crystal	space group	case	functional	remark	result	measured
NiFe2	I4/mmm, No. 139	-	DFT-PBE	-	unit-cell parameter a 2.489 Å; unit-cell parameter c 11.09 Å; density ρ 8.239 g/cc; average nearest-neighbour interatomic distance 2.489 Å; minimum distance from Fe to its nearest neighbors 2.489 Å; longest Fe bond length in the first coordination shell 2.614 Å	-
LuRbSe2	R-3m, No. 166	-	hybrid DFT (HSE06)	-	calculated minimum direct energy gap 3.543 eV	-
demicheleite-(I) (BiSI)	-	uniaxially strained by -4.5% along [100]	AM05	-	harmonic average of the effective mass of holes over crystal directions 1.609 mₑ	-
PbO	P6_3/mmc, No. 194	-	MACE-MPA-0 (machine-learned potential)	-	atomic volume 18 Å³/atom	PbO (P4/nmm): volume = 19.64 Å³/atom (diffraction)
ordered Cs0.5K0.5F	R-3m, No. 166	at 2 GPa	DFT-PBE	-	calculated minimum direct energy gap 5.983 eV	-
CdKCO3F	P-6m2, No. 187	-	DFT (r2SCAN)	-	E_form -1.9 eV atom⁻¹	-
SiCO4	P2, No. 3	-	SevenNet-0 (machine-learned potential)	-	E_form -1.8 eV atom⁻¹	-
Cd3PSb	Cmme, No. 67	-	DFT-PBE	-	density ρ 5.915 g/cc; average nearest-neighbour interatomic distance 2.740 Å; unit-cell parameter a 8.191 Å; lattice parameter b 9.900 Å; unit-cell parameter c 6.785 Å; ⟨d⟩ from the Sb site to its 6 NNs 3.030 Å	-
LuGaGe	P-6m2	on the lattice of NdGaGe	DFT (r2SCAN)	-	average DOS within approximately ±0.2 eV of the Fermi level 0.449 states/eV per atom; average band velocity magnitude at E_F 6.019 10⁵ m/s	-
SnSe	P6_3/mmc, No. 194	-	MACE-MPA-0 (machine-learned potential)	doubtful: it includes the strain energy of another functional's geometry	E − E(Pnma) 48.41 meV per atom	-
GaGdMg	P-62m, No. 189	-	DFT-PBEsol	-	net magnetic moment μ 2.3 μ_B/atom	-
Al3As2Sb	P3m1	+0.5% biaxial strain in the (10-10) plane	DFT-PBEsol	-	harmonic average of the effective mass of holes over crystal directions 0.228 mₑ; energy difference ΔE with respect to the unstrained lattice 0.489 meV per atom; mean biaxial stress (tension positive) 0.629 GPa	-